Computed values

At the r2SCAN level, LiCo2Ge [Fm-3m] shows a calculated bandgap energy of 0.00 eV.

According to HSE06, TlGaF6 [Pmmm] has a calculated bandgap energy of 3.52 eV.

According to HSE06, Ba2Ru3ZnP4 [P42/mcm] has a calculated bandgap energy of 0.00 eV.

At the r2SCAN+rVV10 level, Pb2SeCl2 [P-3m1] shows a calculated bandgap energy of 1.84 eV.

At the HSE06 level, Tl3AlF6 [C2/m] shows a calculated bandgap energy of 4.59 eV.

According to r2SCAN+rVV10, BaBe3Se4 [C2/m] has a calculated bandgap energy of 3.09 eV.

At the HSE06 level, LuInS3 [R-3] shows a calculated bandgap energy of 2.82 eV.

According to GW (G0W0 from r2SCAN), lithium metaphosphate (LiPO3) [R3c] has a calculated bandgap energy of 6.51 eV.

According to HSE06+D3, SnGeO3 [P21/c] has a calculated bandgap energy of 2.14 eV.

According to HSE06, CsBaAs [F-43m] has a calculated bandgap energy of 1.33 eV.

According to HSE06, chalcopyrite ZnSiP2 [I-42d] has a calculated bandgap energy of 1.97 eV. When ZnSiP2 (I-42d) is measured, the band gap is 2.17 eV (chalcopyrite).

At the r2SCAN level, CaCr4Al8 [I4/mmm] shows a calculated bandgap energy of 0.00 eV.

According to HSE06, wolframite-type scandium orthotantalate has a calculated bandgap energy of 5.81 eV.

According to r2SCAN+rVV10, rhombohedral cesium trichlorogermanate [R3m] has a calculated bandgap energy of 1.99 eV.

At the HSE06 level, Cs3ScICl5 [C2/c] shows a calculated bandgap energy of 4.42 eV.

At the HSE06 level, CeThN3H [P3m1] shows a calculated bandgap energy of 2.22 eV.

According to HSE06, CaHg2F6 [I4/mmm] has a calculated bandgap energy of 3.81 eV.

At the HSE06 level, rhombohedral holmium oxide fluoride (remark: 4f levels left out) shows a calculated bandgap energy of 6.80 eV.

According to HSE06, KIn3S4 [I422] has a calculated bandgap energy of 2.38 eV.

At the r2SCAN level, Sr3CaSnO6 [R-3c] shows a calculated bandgap energy of 3.99 eV.

According to HSE06, NaCuNb2O6 [C2/m] has a calculated bandgap energy of 2.90 eV.

At the GW (G0W0 from r2SCAN) level, thiogallate-type cadmium aluminum selenide shows a calculated bandgap energy of 3.71 eV. When it is measured, the band gap is 2.95 eV (single crystal, 295 K, transmittance and reflectance).

According to GW (G0W0 from r2SCAN), cubic barium metastannate (start: r²SCAN) has a calculated bandgap energy of 2.97 eV. Experiment gives it a band gap of 2.99 eV (cubic perovskite, single crystal, 300 K, optical absorption).

At the GW (G0W0 from r2SCAN) level, TaBO4 [I41/amd] (start: r²SCAN) shows a calculated bandgap energy of 5.62 eV.

According to r2SCAN+rVV10, sodium hexafluoroplumbate(IV) (Na2PbF6) [P42/mnm] has a calculated bandgap energy of 4.18 eV.

According to r2SCAN+D4, GeS3Cl [R32] has a calculated bandgap energy of 2.53 eV.

According to HSE06, Ba2TeI2 [P-3m1] has a calculated bandgap energy of 3.32 eV.

According to r2SCAN+rVV10, TlHgCl3 [Pnma] has a calculated bandgap energy of 2.76 eV. Experimentally, TlHgCl3 (Pnma) has a band gap of 2.74 eV (single crystal, 292 K, optical absorption edge).

According to r2SCAN+rVV10, cubic zirconium(IV) oxide [Fm-3m] has a calculated bandgap energy of 3.89 eV. In the lab, it shows a band gap of 5.7 eV (cubic).

According to r2SCAN+rVV10, CaLuO(BO3) [Pnma] has a calculated bandgap energy of 4.77 eV.

According to HSE06, CsNaTe [P4/nmm] has a calculated bandgap energy of 2.90 eV.

According to HSE06, KRhS2 [R-3m] has a calculated bandgap energy of 2.24 eV.